{"formula": "silver copper titanium selenide (Ag2Cu2TiSe4)", "sg": "I-42m, tetragonal", "xc": "MACE-MPA-0 (machine-learned potential)", "VRH shear modulus G [GPa]": 16.26, "VRH Young's modulus [GPa]": 43.81, "elastic tensor component C11 [GPa]": 69.28, "elastic tensor component C12 [GPa]": 33.86, "elastic tensor component C13 [GPa]": 37.94, "elastic tensor component C33 [GPa]": 72.65}
{"formula": "Na2Mg2PBi", "sg": "P4mm", "xc": "DFT-r2SCAN", "formation energy [eV per atom]": -0.60}
{"formula": "GaAl3AsSb3", "sg": "R3m", "case": "+3% uniaxial strain along [1-100], other dimensions held", "xc": "DFT-PBEsol", "calculated E_gap [eV]": 0.00}
{"formula": "TaVGa2 intermetallic", "sg": "Amm2, orthorhombic", "xc": "DFT-HSE06", "average DOS within approximately ±0.2 eV of the Fermi level [states/eV per atom]": 0.216, "mean carrier speed at the Fermi energy [10⁵ m/s]": 4.119}
{"formula": "zirconium molybdenum silicide (ZrMoSi2)", "sg": "Pmm2, orthorhombic", "xc": "DFT-PBEsol", "lowest ω_opt(Γ) (< 0 if imaginary) [cm^-1]": 162.2}
{"formula": "niobium tungsten ruthenium carbide (Nb2WRuC4)", "sg": "P3m1, trigonal", "xc": "DFT-r2SCAN", "intrinsic resistivity at 300 K [micro-ohm cm]": 36.1}
{"formula": "ordered Ca0.5Sr0.5S0.5Te0.5", "sg": "R3m, rhombohedral", "xc": "DFT-PBEsol", "lowest ω_opt(Γ) (< 0 if imaginary) [cm^-1]": 105.5, "one-third of the trace of the high-frequency dielectric tensor": 5.991, "orientationally averaged refractive index in the long-wavelength limit": 2.448, "Δn (n_e − n_o)": -0.035}
{"formula": "CoCuPd8 intermetallic", "sg": "Cmmm, orthorhombic", "xc": "GAM", "magnetization M [μB per atom]": 0.44}
{"formula": "Ga2In4As3PSb2", "sg": "P1, triclinic", "xc": "PET-OMAD-S (machine-learned potential)", "polycrystalline longitudinal sound velocity [km s⁻¹]": 3.973, "transverse sound velocity v_t of the polycrystalline aggregate [km s⁻¹]": 2.149, "θ_D from elastic constants [K]": 236.0}
{"formula": "ordered Sr0.5Ca0.5BiF5", "sg": "C2, monoclinic", "xc": "DFT-r2SCAN", "volume per atom [Å^3/atom]": 13.9}
{"formula": "ordered In0.25Ga0.25Al0.5Sb", "sg": "P-4m2, tetragonal", "xc": "DFT-r2SCAN", "formation energy [eV per atom]": -0.23}
{"formula": "cesium lead iodide (Cs2PbI4)", "sg": "C2/m, monoclinic", "xc": "DFT-PBEsol", "lowest ω_opt(Γ) (< 0 if imaginary) [cm^-1]": 31.35, "one-third of the trace of the high-frequency dielectric tensor": 4.459, "orientationally averaged refractive index in the long-wavelength limit": 2.112}
{"formula": "α-Ti", "sg": "P63/mmc", "xc": "PET-MAD-S 1.6 (machine-learned potential)", "remark": "without LO-TO splitting", "maximum zone-center phonon frequency (no LO-TO splitting) [cm^-1]": 192}
{"formula": "In3NP2", "sg": "C222, orthorhombic", "xc": "DFT (LDA)", "remark": "doubtful: it includes the strain energy of another functional's geometry", "formation energy [eV per atom]": -0.10}
{"formula": "rock-salt BaO", "case": "under biaxial strain of -2.4% in the (001) plane", "xc": "DFT-r2SCAN", "calculated density [g/cm^3]": 6.158, "mean distance to the closest neighbouring atom [Å]": 2.706, "d_min(O–first shell) [Å]": 2.706, "longest center-to-vertex distance in the O coordination polyhedron [Å]": 2.824, "strain perpendicular to the (001) plane [%]": 1.872, "measured": "unstrained BaO (cubic, Fm-3m): density 5.992 g/cm³ (single crystal, 298 K)"}
{"formula": "TiPdAu intermetallic", "sg": "I4mm, tetragonal", "xc": "DFT-PBEsol", "remark": "without LO-TO splitting", "maximum zone-center phonon frequency (no LO-TO splitting) [cm^-1]": 218}
{"formula": "GaAl4P5", "sg": "I-4", "case": "-0.5% biaxial strain in the (110) plane", "xc": "DFT-PBEsol", "strain energy [meV/atom]": 0.493, "average in-plane stress (σ_xx + σ_yy)/2 (tensile > 0) [GPa]": -0.777}
{"formula": "alpha-cristobalite GeO2", "sg": "P41212", "case": "-1% biaxial strain in the (100) plane", "xc": "revM06", "calculated E_g^dir [eV]": 7.639, "measured": "unstrained GeO2 (rutile, P42/mnm): band gap 4.68 eV (10 K, optical absorption)"}
{"formula": "GaSc3Se4Te2", "sg": "C2, monoclinic", "xc": "DFT-PBEsol", "mean separation ⟨d⟩ between scandium and its 6 closest neighbors [Å]": 2.743, "mean separation ⟨d⟩ between gallium and its 6 closest neighbors [Å]": 2.683}
{"formula": "Sr2Au", "sg": "Fm-3m", "xc": "DFT-HSE06", "elastic tensor component C44 [GPa]": 1.57, "polycrystalline Poisson's ratio ν (Hill average)": 0.387}
{"formula": "zinc zirconium oxide (Zn2ZrO4)", "sg": "Fd-3m, cubic", "xc": "DFT-PBEsol", "B_0 [GPa]": 168}
{"formula": "Y3RhZn2 intermetallic", "sg": "P4/mmm, tetragonal", "xc": "DFT-r2SCAN", "calculated density [g/cm^3]": 6.379, "mean distance to the closest neighbouring atom [Å]": 3.017, "length of lattice vector a [Å]": 3.516, "cell length c [Å]": 10.54, "avg. NN distance at the Rh site (8 neighbors) [Å]": 2.978}
{"formula": "YCu4Ga2 intermetallic", "sg": "I4/mmm, tetragonal", "xc": "DFT-PBEsol", "B_0 [GPa]": 121}
{"formula": "GaAl7N4As4", "sg": "R3m", "xc": "DFT-r2SCAN", "volume per atom [Å^3/atom]": 16.1}
{"formula": "NbMn4Cd", "sg": "F-43m", "xc": "PBEsol+DMFT", "largest local d moment surviving at long times in the paramagnet [μ_B]": 2.966, "largest instantaneous d-electron local moment [μ_B]": 3.316}
{"formula": "HfCdZn", "sg": "P4/nmm", "xc": "OFR2", "volume per atom [Å^3/atom]": 18.5}
{"formula": "ordered Zn0.5Cd0.5S0.5Se0.5", "sg": "Cm, monoclinic", "case": "P = 1.5 GPa", "xc": "DFT-PBEsol", "lowest ω_opt(Γ) (< 0 if imaginary) [cm^-1]": 37.30}
{"formula": "Sr2PdAl intermetallic", "sg": "R3m, rhombohedral", "xc": "DFT-PBEsol", "average DOS within approximately ±0.2 eV of the Fermi level [states/eV per atom]": 0.803, "mean carrier speed at the Fermi energy [10⁵ m/s]": 4.109, "VRH shear modulus G [GPa]": 6.43, "VRH Young's modulus [GPa]": 17.74, "elastic tensor component C11 [GPa]": 45.49, "elastic tensor component C12 [GPa]": 33.78}
{"formula": "Hg4STe3", "sg": "Cm", "xc": "Stillinger-Weber (force field)", "volume per atom [Å^3/atom]": 31.3}
{"formula": "Sc2Zn3Ge", "sg": "R-3m", "xc": "DFT-r2SCAN", "basal-plane ρ_e-ph at 300 K [micro-ohm cm]": 27.50, "300 K lattice-scattering resistivity along c [micro-ohm cm]": 25.87, "λ_ep": 0.361, "electron mean free path λ (300 K) [nm]": 5.619}
{"formula": "CoGe4", "sg": "Ccce", "xc": "DFT-HSE06", "average DOS within approximately ±0.4 eV of the Fermi level [states/eV per atom]": 0.231, "VRH shear modulus G [GPa]": 76.10, "VRH Young's modulus [GPa]": 174.5, "ω_max(Γ) of the simulation cell [cm^-1]": 274.0, "polycrystalline Poisson's ratio ν (Hill average)": 0.146, "polycrystalline longitudinal sound velocity [km s⁻¹]": 5.014}
{"formula": "barium scandium oxide (Ba2ScO3)", "sg": "Immm, orthorhombic", "xc": "HISS", "lowest ω_opt(Γ) (< 0 if imaginary) [cm^-1]": 86.38}